optB88-vdW run on PtB [P6_3/mmc] finished: volume = 11.5 A^3/atom [measured: volume = 9.91 Å³/atom (diffraction)]
MACE-MPA-0 (machine-learned potential) run on Ge5S2SeTe2 [I4mm] (remark: without LO-TO splitting) finished: highest-frequency Γ mode without LO–TO splitting = 257 cm⁻¹
PBE+D3(BJ) run on ordered Bi2S1.5Te1.5 [Cm], +1.6% isotropic strain within the (100) plane finished: longest Bi–X distance (X = first-shell neighbor) = 3.257 Å, (100) out-of-plane strain = -1.842 %
MS2 run on rock-salt HfN [Fm-3m] finished: volume = 11.4 A^3/atom [measured: volume = 11.53 Å³/atom (diffraction)]